Computed values

V₂MgO₄ [#141], pressure: 10 GPa
functional: DFT-r2SCAN
largest local spin magnetic moment μ_spin: 1.726 μ_B
experiment: V2MgO4 (I41/amd) at ambient pressure: ordered moment 0.7 μB (for V, neutron diffraction)

BeMnO2 [I-42d]
functional: mBJ
remark: not the ground state
largest local spin magnetic moment μ_spin: 4.448 μ_B

cubic perovskite NiTlF₃, under biaxial strain of +1% in the (110) plane
functional: DFT-PBEsol
largest local spin magnetic moment μ_spin: 1.558 μ_B
strain energy E_s: 1.167 meV/atom
mean in-plane normal stress in the tension-positive convention: 1.389 GPa

GaIrCa₂O₆ [#12]
functional: DFT-PBEsol
largest local spin magnetic moment μ_spin: 0.867 μ_B

Ti₂CrTe₄ [#12], parallel magnetic moments
functional: DFT-HSE06
largest local spin magnetic moment μ_spin: 3.422 μ_B

RbKMnF6 [F-43m], spins tetrahedral
functional: Hartree-Fock
largest local spin magnetic moment μ_spin: 3.196 μ_B

RhCoCuF₆ [#149], spin spiral with a rotation angle of 120°
functional: DFT-HSE06
largest local spin magnetic moment μ_spin: 2.771 μ_B
E − E(parallel-spin start): -0.389 meV per Co atom

GdCsS₂ [#166]
functional: PBEsol+SOC
largest local spin magnetic moment μ_spin: 6.734 μ_B
maximum magnitude of the site-projected orbital moment: 0.032 μ_B